First-principles data

| compound | space group | case | measured | method | remark | result |
|---|---|---|---|---|---|---|
| 2H delafossite silver aluminum oxide | - | +1.2% shear strain between [11-20] and [1-100] | - | GLLB-SC | - | calculated direct gap Eg,dir 3.677 eV |
| Co3Sn2AgIn2 | R3m | on the lattice of Co3Ni2AgIn2 | - | HSE06 hybrid DFT | - | DOS near EF (about ±0.2 eV) 0.235 states/eV per atom; spin polarisation near the Fermi level 26.53 %; highest spin magnetic moment among all atomic sites 1.611 Bohr magnetons |
| IrNiGe2Si2 | R-3m | - | - | r2SCAN meta-GGA | - | heat of formation -0.24 eV/atom |
| nickel(IV) oxide (NiO2) | Fm-3m, No. 225 | - | - | rev-vdW-DF2 | - | DOS near EF (about ±0.2 eV) 0.817 states/eV per atom; average band velocity magnitude at EF 2.499 10⁵ m/s; energy difference ΔE with respect to the P-3m1 phase 426.1 meV atom⁻¹ |
| CuTa2Sb3 | P-4m2, No. 115 | - | - | rev-vdW-DF2 | - | DOS near EF (about ±0.2 eV) 0.560 states/eV per atom |
| MgNiAg4Si2S8 | Amm2, No. 38 | - | - | PET-OMat-S (machine-learned potential) | - | arithmetic mean of the Voigt and Reuss shear moduli 19.06 GPa; Young's modulus (Voigt–Reuss–Hill average) 51.17 GPa; νH 0.342; speed of sound (longitudinal, polycrystalline) 4.420 km s⁻¹; aggregate shear-wave velocity VS 2.164 km s⁻¹; Debye temperature ΘD from the average sound velocity 261.9 K |
| Ti3VCrN5 | R3m, No. 160 | - | - | HSE06 hybrid DFT | - | calculated band-gap energy 0.00 eV |
| AgAlSiO4 | I-4, No. 82 | - | - | HSEsol | - | calculated band-gap energy 3.92 eV |
| HoFe3B2 | P6/mmm | - | - | LDA+U | doubtful: the cell isn't fully relaxed | DOS near EF (about ±0.2 eV) 0.984 states/eV per atom; spin polarisation near the Fermi level -37.42 %; highest spin magnetic moment among all atomic sites 3.928 Bohr magnetons |
| Ti2AsPSe8 | C2/m, No. 12 | -3.6% biaxial strain in the (001) plane, other dimensions held | - | r2SCAN+D3(BJ) | - | DOS near EF (about ±0.4 eV) 0.312 states/eV per atom; strain energy 18.38 meV atom⁻¹; average in-plane stress (tensile positive) -4.032 GPa |
| scandium monotelluride (ScTe) | P63/mmc, No. 194 | +1% biaxial strain in the (0001) plane | - | HSE06 hybrid DFT | - | calculated band-gap energy 0.00 eV |
| scandium oxide chloride (ScOCl) | C2/m, No. 12 | - | - | r2SCAN+D3(BJ) | - | volume per atom 17.9 A^3/atom |
| CsKNa2Mg4P4 | I4mm | - | - | r2SCAN meta-GGA | doubtful | hole effective mass (harmonic mean over directions) 0.774 m0 |
| ordered MnGa0.25Al0.75 | Pmmm, No. 47 | no spin | - | DFT-LDA | - | DOS near EF (about ±0.4 eV) 1.796 states/eV per atom |
| C6I2N4S2 | P21/c, No. 14 | at 6 GPa | - | HISS+SOC | - | calculated direct gap Eg,dir 1.033 eV |
| Sn2HfGe3Se12 | P1, No. 1 | - | - | MACE-MPA-0 (machine-learned potential) | - | frequency of the lowest Γ-point optical mode (negative values denote imaginary frequencies) 24.65 cm-1 |
| LaAg5 | F-43m, No. 216 | - | - | PET-OMAD-S (machine-learned potential) | - | frequency of the lowest Γ-point optical mode (negative values denote imaginary frequencies) 51.47 cm-1 |
| Ca2LuSbO6 | C2/m, No. 12 | - | - | DFT (PBEsol) | - | me* 0.41 m0 |
| Ga4P3As | I-42m | on the lattice of Ga4P3Sb | GaP0.75As0.25 (alloy, F-43m): band gap 2.12 eV (300 K, indirect, single-crystal epitaxial film, optical measurement) | DFT-LDA | - | calculated band-gap energy 0.97 eV |
| TiSnPtS6 | P3m1, No. 156 | on the lattice of ZrSnPtS6 | - | r2SCAN+rVV10 | - | calculated band-gap energy 0.50 eV |
| Ru2SiGe | Fm-3m | - | RuSi0.5Ge0.5 (alloy, P213): band gap 0.2 eV (electrical transport) | WC | - | calculated band-gap energy 0.00 eV |
| NaInMoF6 | P312, No. 149 | - | - | DFT (PBEsol) | - | volumetric mass density 3.666 g/cm³; nearest-neighbor distance averaged over all atoms 2.083 Å; a 5.797 Å; lattice constant c 5.412 Å; mean Mo-site bond distance (CN = 6) 1.962 Å |
| Au3AsSSe3 | Cm | - | - | DFT (PBEsol) | - | DOS near EF (about ±0.2 eV) 0.455 states/eV per atom |
| Fe6C3N2 | R-3m, No. 166 | - | - | HSE06 hybrid DFT | - | volume per atom 8.8 A^3/atom |
| Sb2Al5P4As3 | R3m, No. 160 | - | - | HSE06 hybrid DFT | - | calculated band-gap energy 0.00 eV |
| Ti2Se3 | P21/m, No. 11 | - | - | DFT (PBEsol) | - | heat of formation -1.23 eV/atom |
| barium tungsten oxide (BaWO4) | Cmcm, No. 63 | - | - | r2SCAN meta-GGA | doubtful: two programs disagree under PBEsol | energy difference ΔE with respect to the I41/a phase 93.00 meV atom⁻¹ |
| C20H20F6O4PS12 | P-1 | at 3 GPa | - | optB86b-vdW | - | DOS near EF (about ±0.4 eV) 0.060 states/eV per atom |
| TiPd3SiGe | P-6m2 | - | - | r2SCAN meta-GGA | - | calculated band-gap energy 0.00 eV |
| Ba2Mg4NiPt | Pm, No. 6 | - | - | DFT (PBEsol) | - | volume per atom 25.2 A^3/atom |
| potassium monouranate (K2UO4) | Cmmm, No. 65 | - | K2UO4 (I4/mmm): volume 17.62 Å³/atom (diffraction) | MACE-MPA-0 (machine-learned potential) | - | volume per atom 21.9 A^3/atom |
| Bi3SbV4O16 | P2, No. 3 | +1.6% biaxial strain in the (100) plane | - | HSE06 hybrid DFT | - | calculated direct gap Eg,dir 3.062 eV |